Calculated properties

Q: What does r²SCAN give for a free-standing 2D crystal of SnSTe [#156] (3-layer)?
A: The calculated band gap is 0.0 eV.

Task: estimate the GGA-PBE result for the (11-20) surface of InGaTe2 [R-3m] (6.4 Å film).
Answer: surface formation energy 0.3 J/m^2

Q: What does r²SCAN give for CuCaP (11-20) [#194] (6.0 Å thick film)?
A: The mean nearest-neighbor separation is 2.446 angstrom, the film thickness t from the outermost nuclear positions is 4.181 angstrom and the closest atom–atom distance is 2.222 angstrom.

Task: estimate the GGA-PBEsol result for a neutral Se vacancy (next to 1 Cd and 3 Zn) in CdZnSe2 [R3m] (under +2% of biaxial strain in the (0001) plane ({111} on the underlying cubic axes), 28-atom cell).
Answer: calculated widest gap in the density of states around E_F 1.284 eV and calculated gap between the highest occupied and lowest unoccupied levels 1.284 eV
In the lab, undoped CdZnSe2 (alloy, F-43m) shows a band gap of 2.1 eV (experimental value quoted from Adachi's 2009 compilation).

Q: What does GGA-PBE give for zinc-blende GaBi [F-43m]?
A: The near-Fermi-level density of states (DOS, window half-width ≈ 0.2 eV) is 0.093 states/eV per atom.

Task: estimate the GGA-PBE result for substitutional H on the O site (site 3 of 3) in Nb₂O₅ [#55] (on 1 of 20 sublattice sites) (remark: doubtful: it includes the strain energy of another functional's geometry).
Answer: substitution energy 4.2 eV

Q: What does LAK give for the (110) surface of NaLaO2 [I41/amd] (10.2 Å film)?
A: The electron affinity (EA) is 1.5 eV.

Task: estimate the PBE+D3(BJ) result for the (0001) surface of A-type Lu2O3 [P-3m1] (17.2 Å film) (remark: doubtful: it includes the strain energy of another functional's geometry).
Answer: surface formation energy 1.0 J/m^2